{"compound": "Ca2 Cu1 Mg2", "space_group": "Cmc2_1", "method": "DFT (r2SCAN)", "mean Bader basin volume (Ca) [Å³]": 17.4, "mean Bader basin volume (Mg) [Å³]": 24.8, "mean Bader basin volume (Cu) [Å³]": 45.7}
{"compound": "In1 La3 Zn2", "space_group": "Cmmm", "method": "DFT (r2SCAN)", "mean Bader charge (La) [e]": 1.14, "mean Bader charge (Zn) [e]": -1.10, "mean Bader charge (In) [e]": -1.23}
{"compound": "C18H13FO2", "space_group": "P21", "method": "r2SCAN+rVV10", "electrons per atom (filled shells, F 2p)": 5.3, "band centre from the valence band top (filled shells, F 2p) [eV]": -6.66}
{"compound": "Co1 Ru1 S4", "space_group": "P2_1/c", "method": "DFT (r2SCAN)", "mean Bader basin volume (Co) [Å³]": 10.0, "mean Bader basin volume (Ru) [Å³]": 13.6, "mean Bader basin volume (S) [Å³]": 16.0}
{"compound": "YSc2MgPt4", "space_group": "R-3m", "method": "DFT (r2SCAN)", "states at the Fermi level [per eV per atom]": 0.56}
{"compound": "Am3 N11 Si6", "space_group": "P4bm", "method": "DFT (r2SCAN)", "mean Bader charge (Am) [e]": 1.91, "mean Bader charge (Si) [e]": 3.19, "mean Bader charge (N) [e]": -2.26}
{"compound": "Cr1 N2", "space_group": "P-6m2", "method": "DFT (r2SCAN)", "distance to the next valence band [eV]": 2.45}
{"compound": "Br4 Cd1 Hg1", "space_group": "P-4m2", "method": "hybrid DFT (HSE06)", "theoretical least direct gap [eV]": 2.86, "theoretical band gap with spin-orbit coupling [eV]": 2.70, "theoretical least direct gap with spin-orbit coupling [eV]": 2.70}
{"compound": "Sb4 Sr5", "space_group": "Cmce", "method": "r2SCAN+rVV10", "elastic constant (C11) [GPa]": 70.9, "elastic constant (C12) [GPa]": 16.5, "elastic constant (C13) [GPa]": 16.7, "elastic constant (C22) [GPa]": 72.2, "elastic constant (C23) [GPa]": 24.0, "elastic constant (C33) [GPa]": 71.1}
{"compound": "WRh2Ir", "space_group": "Ama2", "method": "DFT (r2SCAN)", "resistivity times mean free path along worst axis [×10⁻¹⁶ Ω m²]": 11.8}
{"compound": "Ca1 O3 Si1", "space_group": "C2/c", "method": "DFT (r2SCAN)", "shear modulus [GPa]": 44.1, "Young's modulus [GPa]": 112, "Poisson ratio": 0.27, "density [g/cm³]": 3.09, "hydrostatic bulk modulus [GPa]": 63.4, "universal anisotropy index": 3.8, "lab value": "bulk modulus = 86 GPa (single crystal, single-crystal X-ray diffraction in a diamond-anvil cell to 9.94 GPa); Ca1 O3 Si1 (phase not stated): density = 2.9 g/cm³"}
{"compound": "Ag2 Ge4 Nb1 Zr1", "space_group": "P4mm", "method": "DFT (r2SCAN)", "mean Bader basin volume (Zr) [Å³]": 14.5, "mean Bader basin volume (Nb) [Å³]": 15.5, "mean Bader basin volume (Ag) [Å³]": 16.8, "mean Bader basin volume (Ge) [Å³]": 18.9}
{"compound": "C22H24CuN4O4", "space_group": "P-1", "method": "hybrid DFT (HSE06)", "sizes of the largest moments within atomic spheres (Cu) [μB]": 0.72}
{"compound": "Ag1 Au6 Pt1", "space_group": "P4/mmm", "method": "DFT (r2SCAN)", "states at Fermi level with spin-orbit coupling [per eV per atom]": 0.29}
{"compound": "Co1 Fe1 Ga1 Rh1", "space_group": "F-43m", "method": "DFT (r2SCAN)", "magnetic moment [μB/atom]": 1.25}
{"compound": "Pr3Tl", "space_group": "Pm-3m", "method": "DFT (r2SCAN)", "wavelength (dip in reflectance) [nm]": 410, "reflectance (dip in reflectance) [%]": 40}
{"compound": "Ge3 Ir2 Te3", "space_group": "R-3", "method": "DFT (r2SCAN)", "volume [Å³/atom]": 22.9}
{"compound": "Ir1 La6 Mg23", "space_group": "Fm-3m", "method": "DFT (r2SCAN)", "states at the Fermi level per eV per atom of its element (La 5d)": 2.16, "states at the Fermi level per eV per atom of its element (La 4f)": 0.14, "states at the Fermi level per eV per atom of its element (Ir 5d)": 0.25}
{"compound": "F6 Sr1 Ti1", "space_group": "R-3m", "method": "DFT (r2SCAN)", "nearest neighbours (Ti–F) [Å]": 1.87, "nearest neighbours (Sr–F) [Å]": 2.65}
{"compound": "Gd1 Pb3", "space_group": "Pm-3m", "method": "DFT (r2SCAN)", "unscreened plasma energy of free electrons [eV]": 6.11, "least unscreened plasma energy over polarisations [eV]": 6.05, "lowest plasmon [eV]": 13.06, "plasmonic quality −ε1/ε2 at 633 nm": 0.82, "sunlight absorbed by an opaque piece [%]": 26, "daylight through a 10 nm film [%]": 20}
{"compound": "In1 Y2 Zr1", "space_group": "P4/mmm", "method": "DFT (r2SCAN)", "field gradient Vzz (In) [×10²¹ V/m²]": -5.09, "field gradient's asymmetry (In)": 0.00, "quadrupole coupling size (In) [MHz]": 95.0, "highest NQR line (In) [MHz]": 15.8}
{"compound": "Cd1 Na2 Pb1 Te4", "space_group": "I-4", "method": "r2SCAN+rVV10", "electrons per atom (filled shells, Cd 4d)": 10, "band centre from the valence band top (filled shells, Cd 4d) [eV]": -8.14, "electrons per atom (filled shells, Pb 6s)": 1.6, "band centre from the valence band top (filled shells, Pb 6s) [eV]": -8.66, "electrons per atom (filled shells, Pb 6p)": 2.1, "electrons per atom (filled shells, Te 5s)": 1.8}
{"compound": "Co2 Ni1 Si1", "space_group": "Fm-3m", "method": "hybrid DFT (HSE06)", "theoretical band gap [eV]": 0.00}
{"compound": "Ca1 Ir2", "space_group": "P6_3/mmc", "method": "DFT (r2SCAN)", "shear modulus [GPa]": 79.1, "Young's modulus [GPa]": 208, "Poisson ratio": 0.31, "density [g/cm³]": 13.3, "hydrostatic bulk modulus [GPa]": 184, "universal anisotropy index": 0.19}